DFT results

HSEsol predicts that the neutral Ge vacancy (V_Ge) in GeSi2N4 [No. 9] (28-atom cell) has a computed widest DOS gap near the Fermi level EF of 2.311 eV, a computed E_gap (HOMO-LUMO) of 1.219 eV, a net spin magnetisation per cell of 4 μ_B and a maximum local spin moment of 0.558 μ_B.

DFT (LDA) predicts that S incorporated on the N sublattice (S_N) (next to 1 Si) in ZnSiN2 [No. 156] (under +3.6% of biaxial strain in the (0001) plane (on the ordered crystal's own axes), 1 in 18) has a computed widest DOS gap near the Fermi level EF of 0.479 eV and a computed E_gap (HOMO-LUMO) of 0.000 eV.

DFT-HSE06 predicts that Cs2LiIrC6N6 [No. 225] has a computed widest DOS gap near the Fermi level EF of 6.715 eV and a computed E_gap (HOMO-LUMO) of 6.715 eV.

HSE06@PBE predicts that Mo incorporated on the W sublattice (Mo_W) in scheelite-type CaWO4 (1 in 4) has a computed widest DOS gap near the Fermi level EF of 5.462 eV and a computed E_gap (HOMO-LUMO) of 5.462 eV.

DFT-PBE gives Ga incorporated on the Ge sublattice (Ga_Ge) in GeSi2 [No. 164] (1 in 8) a computed widest DOS gap near the Fermi level EF of 0.399 eV and a computed E_gap (HOMO-LUMO) of 0.000 eV.

PBE+D3 gives the neutral Ga vacancy (V_Ga) in GaAl2BAs4 [No. 6] (32-atom cell) a computed widest DOS gap near the Fermi level EF of 0.318 eV and a computed E_gap (HOMO-LUMO) of 0.000 eV.

Experiment gives LiTaO3 (R3c) a band gap of 4.7 eV. mBJ gives ferroelectric LiTaO3 [No. 161] a computed widest DOS gap near the Fermi level EF of 4.988 eV and a computed E_gap (HOMO-LUMO) of 4.988 eV.

When undoped Si (adamantine, Fd-3m) is measured, the band gap is 1.12 eV (300 K). DFT-PBEsol gives the neutral O interstitial (O_i) in diamond cubic Si [No. 227] (32-atom cell) a computed widest DOS gap near the Fermi level EF of 0.441 eV and a computed E_gap (HOMO-LUMO) of 0.441 eV.

r²SCANh gives wurtzite SnC [No. 186] a computed widest DOS gap near the Fermi level EF of 1.630 eV and a computed E_gap (HOMO-LUMO) of 1.630 eV.

In the lab, undoped LaCl3 (P63/m) shows a band gap of 7.0 eV. DFT-HSE06 predicts that S incorporated on the Cl sublattice (S_Cl) in LaCl3 [No. 147] (1 in 18) has a computed widest DOS gap near the Fermi level EF of 2.835 eV, a computed E_gap (HOMO-LUMO) of 2.141 eV, a net spin magnetisation per cell of 1 μ_B and a maximum local spin moment of 0.512 μ_B.

DFT (LDA) gives Br incorporated on the S sublattice (Br_S) in Hf2ZrS2Se4 [No. 8] (1 in 6) a computed widest DOS gap near the Fermi level EF of 0.582 eV and a computed E_gap (HOMO-LUMO) of 0.000 eV.

DFT (LDA) predicts that the neutral B self-interstitial (B_i) in Na3BN2 [No. 14] (24-atom cell) has a computed widest DOS gap near the Fermi level EF of 1.176 eV and a computed E_gap (HOMO-LUMO) of 0.274 eV.

Experiment gives undoped Cs2TeCl6 (Fm-3m) an optical gap of 2.51 eV (powder, optical absorption edge). DFT-HSE06 gives K incorporated on the Cs sublattice (K_Cs) in vacancy-ordered double perovskite Cs2TeCl6 (1 in 8) a computed widest DOS gap near the Fermi level EF of 3.633 eV and a computed E_gap (HOMO-LUMO) of 3.633 eV.

B3LYP gives ScInAlN3 [P3m1] a computed widest DOS gap near the Fermi level EF of 3.348 eV and a computed E_gap (HOMO-LUMO) of 3.348 eV.

DFT-PBE predicts that the neutral Te vacancy (V_Te) (next to 1 Cd, 1 Mg and 2 Zn) in Mg2CdZnTe4 [No. 6] (32-atom cell) has a computed widest DOS gap near the Fermi level EF of 1.434 eV and a computed E_gap (HOMO-LUMO) of 1.434 eV.

HSE06@PBE predicts that Rb substituting for K in KNaMg2F6 [P4/mmm] (1 in 4) has a computed widest DOS gap near the Fermi level EF of 8.806 eV and a computed E_gap (HOMO-LUMO) of 8.806 eV.

When undoped LiBr (NaCl structure, Fm-3m) is measured, the band gap is 7.6 eV. PBE0 gives the neutral Br self-interstitial (Br_i) in wurtzite LiBr [No. 186] (36-atom cell) a computed widest DOS gap near the Fermi level EF of 3.429 eV, a computed E_gap (HOMO-LUMO) of 2.461 eV, a net spin magnetisation per cell of 1 μ_B and a maximum local spin moment of 0.367 μ_B.

DFT-PBE predicts that Ge2SbBiTe5 [No. 156] has a computed widest DOS gap near the Fermi level EF of 0.424 eV and a computed E_gap (HOMO-LUMO) of 0.424 eV.

DFT-PBEsol predicts that Cl incorporated on the O sublattice (Cl_O) in ilmenite-type LiAsO3 (1 in 24) (remark: doubtful: the cells may differ in a second way, such as a distortion that only some of them made, so their differences needn't come from the stated change) has a computed widest DOS gap near the Fermi level EF of 2.172 eV and a computed E_gap (HOMO-LUMO) of 0.174 eV.

DFT-PBEsol predicts that Al incorporated on the Ge sublattice (Al_Ge) in ordered Ge0.5Si0.5O2 [No. 109] (1 in 6) has a computed widest DOS gap near the Fermi level EF of 3.300 eV and a computed E_gap (HOMO-LUMO) of 0.000 eV.

Measurements on MgZn2O3 (alloy, P63mc) find a band gap of 3.99 eV (film, optical transmission). HSEsol gives the neutral Mg vacancy (V_Mg) in MgZn2O3 [No. 119] (under -2.4% of biaxial strain in the (001) plane, 30-atom cell) a computed widest DOS gap near the Fermi level EF of 2.394 eV, a computed E_gap (HOMO-LUMO) of 0.000 eV, a net spin magnetisation per cell of 2 μ_B and a maximum local spin moment of 0.348 μ_B.

DFT-PBE predicts that Y2CN3Br [No. 65] has a computed widest DOS gap near the Fermi level EF of 1.841 eV and a computed E_gap (HOMO-LUMO) of 1.841 eV.

DFT (LDA) predicts that rhombohedral BiAlO3 has a computed widest DOS gap near the Fermi level EF of 2.595 eV and a computed E_gap (HOMO-LUMO) of 2.595 eV.

In the lab, Mg0.5Zn0.5O (alloy) shows a band gap of 4.5 eV (film). DFT-PBE gives ordered Mg0.5Zn0.5O [No. 156] a computed widest DOS gap near the Fermi level EF of 1.754 eV and a computed E_gap (HOMO-LUMO) of 1.754 eV.